DFT results

Compound & Space group & Case & Theory & Remark & Result & observed \\
\hline
FeSi & Pm-3m & - & PET-OMAD-S (machine-learned potential) & - & bulk modulus 240 GPa & bulk modulus 225 GPa (powder, experimental equation of state to 67 GPa) \\
trigonal Al$_{3}$InN$_{4}$ & P3m1, No. 156 & +3% axial strain in the [0001] direction & DFT-HSE06 & - & calculated smallest direct gap 2.247 eV & - \\
hexagonal BaNa$_{2}$ & P6$_{3}$/mmc, No. 194 & - & DFT-PBEsol & - & lattice constant a 7.180 Å; lattice constant c 11.72 Å; density 2.327 g/cm³; mean distance to the nearest neighbour 3.760 Å & a = 7.393, c = 11.999 Å (diffraction) \\
CGaNb$_{2}$ MAX phase & P6$_{3}$/mmc, No. 194 & - & HISS & doubtful: it includes the strain energy of another functional's geometry & energy relative to the R3m structure -4.25 meV/atom & - \\
BeCd3Se4 & I-42m & - & GW (G0W0 from HSE06) & - & calculated band gap 2.39 eV & - \\
tetragonal BaBi$_{2}$GaLi & I$\bar{4}$m2, No. 119 & - & DFT (LDA) & - & formation energy -0.62 eV per atom & - \\
tetragonal CdCu$_{2}$GeTe$_{4}$ & I$\bar{4}$2m, No. 121 & - & DFT-HSE06 & - & volume 28.9 Å³ per atom & - \\
trigonal Al$_{4}$AsP$_{2}$Sb & P3m1, No. 156 & - & DFT-r2SCAN & - & hole mass (harmonic mean over directions) 0.292 m_e & - \\
hexagonal In$_{3}$La$_{3}$Rh$_{2}$ & P$\bar{6}$2m, No. 189 & - & MS2 & - & formation energy -0.62 eV per atom & - \\
rhombohedral Co$_{3}$GeNiSi$_{3}$ & R3, No. 146 & - & PET-OMat-S (machine-learned potential) & - & bulk modulus 190 GPa & - \\
tetragonal Ag$_{2}$CaGaGe & I4mm, No. 107 & lattice parameters set to SrAg$_{2}$GaGe values & DFT-r2SCAN & without LO-TO splitting & highest zone-center phonon frequency 216 cm⁻¹ & - \\
V7Cr & I4/mmm & +3% biaxial strain in the (001) plane, other dimensions held & DFT-PBEsol & without LO-TO splitting & highest zone-center phonon frequency 261 cm⁻¹ & - \\
rhombohedral B$_{2}$CaIn$_{2}$O$_{7}$ & R32, No. 155 & at a pressure of 2 GPa & DFT-r2SCAN & - & lowest optical phonon at the zone centre (negative if imaginary) -99.37 cm⁻¹; mean electronic relative permittivity 2.721; long-wavelength refractive index (mean over directions) 1.650; birefringence (extraordinary less ordinary index) -0.020 & - \\
SrCaMgPBi & Cmc21 & - & DFT-r2SCAN & - & density 4.428 g/cm³; mean distance to the nearest neighbour 2.819 Å; lattice constant a 4.463 Å; lattice constant b 16.89 Å; lattice constant c 7.799 Å; mean distance from Bi to its 8 nearest neighbours 3.246 Å & - \\
monoclinic AsCd$_{3}$ClI$_{2}$ & Pm, No. 6 & - & DFT-PBEsol & - & bulk modulus 20 GPa & - \\
wurtzite ZnS & P63mc & -1.5% uniaxial strain along [1-100] & DFT-r2SCAN & - & mean transverse strain 0.434 % & - \\